niobium germanide (Nb5Ge4) (space group Pnma) | PBEsol+DMFT at 600 K with a fixed double counting, paramagnetic | paramagnet's gap by DMFT: 0.0 eV | mass enhancement by DMFT: 1.11 | electronic heat capacity coefficient γ by DMFT, per formula unit: 15.0 mJ/(mol K²) | instantaneous local moment by DMFT: 1.746 μB | lasting local moment by DMFT: 0.11 μB
MnGe (space group P213), u: 6.4, double counting: fixed, bands: r2scan, kelvin: 600 | r2SCAN+DMFT at 600 K with U = 6.4 eV and a fixed double counting, paramagnetic | paramagnet's gap by DMFT: 0.0 eV | paramagnet's largest lasting local moment along one axis by DMFT: 1.91 μB | largest instantaneous local moment along one axis by DMFT: 2.66 μB [observed: MnGe (P213): band gap = 0 eV (a metal, no gap)]
magnesium nickel phosphide (MgNi2P) (space group Pnma) | PBEsol+DMFT at 600 K with a fixed double counting, paramagnetic | paramagnet's gap by DMFT: 0.0 eV | mass enhancement by DMFT: 1.24 | electronic heat capacity coefficient γ by DMFT, per formula unit: 4.4 mJ/(mol K²) | largest instantaneous local moment along one axis by DMFT: 0.93 μB | paramagnet's largest lasting local moment along one axis by DMFT: 0.00 μB
TiAsTe (space group Immm) | r2SCAN+DMFT at 600 K with a fixed double counting, paramagnetic | paramagnet's gap by DMFT: 0.0 eV | mass enhancement by DMFT: 1.10 | instantaneous local moment by DMFT: 1.569 μB | lasting local moment by DMFT: 0.06 μB
scandium iron boride (Sc3Fe7B2) (space group R-3m) | PBEsol+DMFT at 600 K with a fixed double counting, paramagnetic | paramagnet's gap by DMFT: 0.0 eV | mass enhancement by DMFT: 2.32 | electronic heat capacity coefficient γ by DMFT, per formula unit: 129.3 mJ/(mol K²) | largest instantaneous local moment along one axis by DMFT: 2.09 μB | paramagnet's largest lasting local moment along one axis by DMFT: 1.09 μB
intermetallic Nb2Co (space group I4/mcm) | r2SCAN+DMFT at 600 K with a fixed double counting, paramagnetic | paramagnet's gap by DMFT: 0.0 eV | mass enhancement by DMFT: 1.12 | electronic heat capacity coefficient γ by DMFT, per formula unit: 6.2 mJ/(mol K²) | largest instantaneous local moment along one axis by DMFT: 1.72 μB | paramagnet's largest lasting local moment along one axis by DMFT: 0.08 μB
iron nickel silicide (Fe2NiSi) (space group F-43m) | r2SCAN+DMFT at 600 K with a fixed double counting, paramagnetic | paramagnet's gap by DMFT: 0.0 eV
intermetallic Ti6Co7Al17 (space group Fm-3m), double counting: fixed, bands: pbesol, kelvin: 600 | PBEsol+DMFT at 600 K with a fixed double counting, paramagnetic | paramagnet's gap by DMFT: 0.0 eV | mass enhancement by DMFT: 1.24 | electronic heat capacity coefficient γ by DMFT, per formula unit: 50.5 mJ/(mol K²) | lasting local moment by DMFT: 0.13 μB | largest instantaneous local moment along one axis by DMFT: 1.67 μB
intermetallic Nb2MnCo3 (space group P63/mmc), j: 0.7, double counting: fixed, bands: pbesol, kelvin: 600 | PBEsol+DMFT at 600 K with J = 0.7 eV and a fixed double counting, paramagnetic | paramagnet's gap by DMFT: 0.0 eV | mass enhancement by DMFT: 1.70 | electronic heat capacity coefficient γ by DMFT, per formula unit: 52.8 mJ/(mol K²) | paramagnet's largest lasting local moment along one axis by DMFT: 1.20 μB | largest instantaneous local moment along one axis by DMFT: 2.34 μB
ScTiAs (space group P4/nmm) | r2SCAN+DMFT at 600 K with a fixed double counting, paramagnetic | paramagnet's gap by DMFT: 0.0 eV | mass enhancement by DMFT: 1.13 | instantaneous local moment by DMFT: 1.626 μB
murashkoite (FeP), double counting: fixed, kelvin: 600 | r2SCAN+DMFT at 600 K with a fixed double counting, paramagnetic | paramagnet's gap by DMFT: 0.0 eV
BaAg2MnV2O8 (space group P-3), double counting: following, bands: pbesol, kelvin: 600 | PBEsol+DMFT at 600 K with no U on the anions, paramagnetic | paramagnet's gap by DMFT: 2.3 eV | paramagnet's largest lasting local moment along one axis by DMFT: 4.71 μB | largest instantaneous local moment along one axis by DMFT: 4.74 μB
scandium manganese boride (ScMn2B2) (space group I4/mmm) | r2SCAN+DMFT at 600 K with a fixed double counting, paramagnetic | paramagnet's gap by DMFT: 0.0 eV | largest instantaneous local moment along one axis by DMFT: 2.06 μB | lasting local moment by DMFT: 0.83 μB
intermetallic Fe5Co3 (space group Im-3m) | PBEsol+DMFT at 600 K with a fixed double counting, paramagnetic | paramagnet's gap by DMFT: 0.0 eV | largest instantaneous local moment along one axis by DMFT: 2.60 μB | paramagnet's largest lasting local moment along one axis by DMFT: 2.28 μB
Y12Co5Bi (space group Immm) | r2SCAN+DMFT at 600 K with a fixed double counting, paramagnetic | paramagnet's gap by DMFT: 0.0 eV | mass enhancement by DMFT: 1.14 | electronic heat capacity coefficient γ by DMFT, per formula unit: 44.0 mJ/(mol K²) | largest instantaneous local moment along one axis by DMFT: 1.46 μB | lasting local moment by DMFT: 0.27 μB
B2 FeCo (space group Pm-3m) | r2SCAN+DMFT at 600 K with a fixed double counting, paramagnetic | paramagnet's gap by DMFT: 0.0 eV | largest instantaneous local moment along one axis by DMFT: 2.65 μB | paramagnet's largest lasting local moment along one axis by DMFT: 2.37 μB [observed: FeCo (phase not stated): band gap = 0 eV (metallic, no gap)]
Cr3AlC2 MAX phase (space group P63/mmc), double counting: fixed, bands: pbesol, kelvin: 600 | PBEsol+DMFT at 600 K with a fixed double counting, paramagnetic | paramagnet's gap by DMFT: 0.0 eV | mass enhancement by DMFT: 1.56 | electronic heat capacity coefficient γ by DMFT, per formula unit: 23.1 mJ/(mol K²) | paramagnet's largest lasting local moment along one axis by DMFT: 0.56 μB | largest instantaneous local moment along one axis by DMFT: 1.986 μB
intermetallic Ti6PtIn (space group Fm-3m), u: 3.8, double counting: fixed, bands: r2scan, kelvin: 600 | r2SCAN+DMFT at 600 K with U = 3.8 eV and a fixed double counting, paramagnetic | paramagnet's gap by DMFT: 0.0 eV | mass enhancement by DMFT: 1.26 | electronic heat capacity coefficient γ by DMFT, per formula unit: 30.7 mJ/(mol K²) | paramagnet's largest lasting local moment along one axis by DMFT: 0.23 μB | largest instantaneous local moment along one axis by DMFT: 1.626 μB
D022 TiAl3 (space group I4/mmm) | r2SCAN+DMFT at 600 K with a fixed double counting, paramagnetic | paramagnet's gap by DMFT: 0.0 eV | mass enhancement by DMFT: 1.14 | largest instantaneous local moment along one axis by DMFT: 1.65 μB | paramagnet's largest lasting local moment along one axis by DMFT: 0.14 μB [observed: TiAl3 (phase not stated): band gap = 0 eV (metallic, no gap)]
intermetallic Ti2TcFe (space group Fm-3m) | PBEsol+DMFT at 600 K with a fixed double counting, paramagnetic | paramagnet's gap by DMFT: 0.0 eV | mass enhancement by DMFT: 1.28 | electronic heat capacity coefficient γ by DMFT, per formula unit: 13.9 mJ/(mol K²) | largest instantaneous local moment along one axis by DMFT: 1.76 μB | lasting local moment by DMFT: 0.28 μB
intermetallic Fe3Sn (space group Pm-3m), double counting: fixed, bands: r2scan, kelvin: 600 | r2SCAN+DMFT at 600 K with a fixed double counting, paramagnetic | paramagnet's gap by DMFT: 0.0 eV | paramagnet's largest lasting local moment along one axis by DMFT: 1.91 μB | largest instantaneous local moment along one axis by DMFT: 2.39 μB
barium palladium boride (Ba3Pd7B2) (space group R-3m) | PBEsol+DMFT at 600 K with a fixed double counting, paramagnetic | paramagnet's gap by DMFT: 0.0 eV | mass enhancement by DMFT: 1.01 | electronic heat capacity coefficient γ by DMFT, per formula unit: 9.3 mJ/(mol K²) | largest instantaneous local moment along one axis by DMFT: 0.67 μB | paramagnet's largest lasting local moment along one axis by DMFT: 0.02 μB
molybdenum manganese phosphide (MoMnP) (space group Pnma) | PBEsol+DMFT at 600 K with a fixed double counting, paramagnetic | paramagnet's gap by DMFT: 0.0 eV | mass enhancement by DMFT: 2.00 | electronic heat capacity coefficient γ by DMFT, per formula unit: 20.2 mJ/(mol K²) | largest instantaneous local moment along one axis by DMFT: 2.22 μB | paramagnet's largest lasting local moment along one axis by DMFT: 1.12 μB
MnCo5Ga2 (space group I4/mmm) | r2SCAN+DMFT at 600 K with a fixed double counting, paramagnetic | paramagnet's gap by DMFT: 0.0 eV | largest instantaneous local moment along one axis by DMFT: 3.46 μB | paramagnet's largest lasting local moment along one axis by DMFT: 3.22 μB
zirconium tantalum carbide (ZrTa2C3) (space group Immm) | r2SCAN+DMFT at 600 K with a fixed double counting, paramagnetic | paramagnet's gap by DMFT: 0.0 eV | mass enhancement by DMFT: 1.03 | largest instantaneous local moment along one axis by DMFT: 1.60 μB | paramagnet's largest lasting local moment along one axis by DMFT: 0.08 μB
hafnium nickel phosphide (Hf3NiP2) (space group Pnma) | PBEsol+DMFT at 600 K with a fixed double counting, paramagnetic | paramagnet's gap by DMFT: 0.0 eV | mass enhancement by DMFT: 1.04 | electronic heat capacity coefficient γ by DMFT, per formula unit: 7.1 mJ/(mol K²) | largest instantaneous local moment along one axis by DMFT: 0.99 μB | paramagnet's largest lasting local moment along one axis by DMFT: 0.04 μB
intermetallic CoNi3 (space group P63/mmc) | PBEsol+DMFT at 600 K with a fixed double counting, paramagnetic | paramagnet's gap by DMFT: 0.0 eV | mass enhancement by DMFT: 2.37 | electronic heat capacity coefficient γ by DMFT, per formula unit: 88.2 mJ/(mol K²) | largest instantaneous local moment along one axis by DMFT: 1.74 μB | paramagnet's largest lasting local moment along one axis by DMFT: 1.24 μB
vanadium palladium carbide (V2PdC) (space group P63/mmc) | r2SCAN+DMFT at 600 K with a fixed double counting, paramagnetic | paramagnet's gap by DMFT: 0.0 eV | mass enhancement by DMFT: 1.20 | electronic heat capacity coefficient γ by DMFT, per formula unit: 9.5 mJ/(mol K²) | largest instantaneous local moment along one axis by DMFT: 1.78 μB | paramagnet's largest lasting local moment along one axis by DMFT: 0.19 μB
copper manganese sulfide (Cu3Mn3S8) (space group R-3m) | PBEsol+DMFT at 600 K with a fixed double counting, paramagnetic | paramagnet's gap by DMFT: 0.0 eV
CsCl-type VMn, double counting: fixed, bands: pbesol, kelvin: 600 | PBEsol+DMFT at 600 K with a fixed double counting, paramagnetic | paramagnet's gap by DMFT: 0.0 eV | mass enhancement by DMFT: 1.33 | electronic heat capacity coefficient γ by DMFT, per formula unit: 2.6 mJ/(mol K²) | lasting local moment by DMFT: 0.17 μB | largest instantaneous local moment along one axis by DMFT: 1.98 μB
iron cobalt germanide (Fe5Co4Ge) (space group C2/m) | r2SCAN+DMFT at 600 K with a fixed double counting, paramagnetic | paramagnet's gap by DMFT: 0.0 eV | largest instantaneous local moment along one axis by DMFT: 2.68 μB | paramagnet's largest lasting local moment along one axis by DMFT: 2.42 μB
copper chromium zirconium selenide (CuCrZrSe4) (space group Imma) | PBEsol+DMFT at 600 K with a fixed double counting, paramagnetic | paramagnet's gap by DMFT: 0.0 eV | largest instantaneous local moment along one axis by DMFT: 3.52 μB | lasting local moment by DMFT: 3.31 μB